Computed values

According to DFT (PBE), InGaAlAs3 (Cm) has a V/N of 25.5 Å3/atom.

According to r2SCAN meta-GGA, Ta5NbN6 (Cm) (biaxially strained by +1% in the (010) plane) has a V/N of 11.6 Å3/atom.

According to AM05, rock-salt germanium monosulfide has a V/N of 19.5 Å3/atom. Experiment gives GeS (Pnma) a volume of 20.54 Å³/atom (diffraction).

At the DFT (PBEsol) level, BaRhAgAs2 (I-4m2) (biaxially strained by +3% in the (001) plane) shows a V/N of 21.7 Å3/atom.

According to DFT (PBEsol), TaHf2NbGe4 (Pmmm) has a V/N of 17.3 Å3/atom.

At the DFT (PBE) level, Sn2Al (I4/mmm) (-4.5% uniaxial strain along [110]) shows a V/N of 24.4 Å3/atom.

At the DFT (PBEsol) level, Pb3HfNb2O9 (Cmmm) (biaxially strained by -3% in the (001) plane) shows a V/N of 12.9 Å3/atom.

At the CHGNet 0.3.0 (machine-learned potential) level, Ag3CuCo2Sn2 (Amm2) (+3% uniaxial strain parallel to [100]) shows a V/N of 16.8 Å3/atom.

According to DFT (PBEsol), AuInZr2O6 (Pmm2) has a V/N of 13.4 Å3/atom.

According to r2SCAN meta-GGA, PdAu3Sn (P3m1) has a V/N of 19.7 Å3/atom.

According to DFT (PBEsol), CsCl-type HfRu (biaxially strained by -2% in the (110) plane) has a V/N of 16.1 Å3/atom. Experiment gives unstrained HfRu (Pm-3m) a volume of 16.90 Å³/atom (diffraction).

At the PBE+U level, Sr4RhVO8 (P4/mmm) shows a V/N of 13.9 Å3/atom.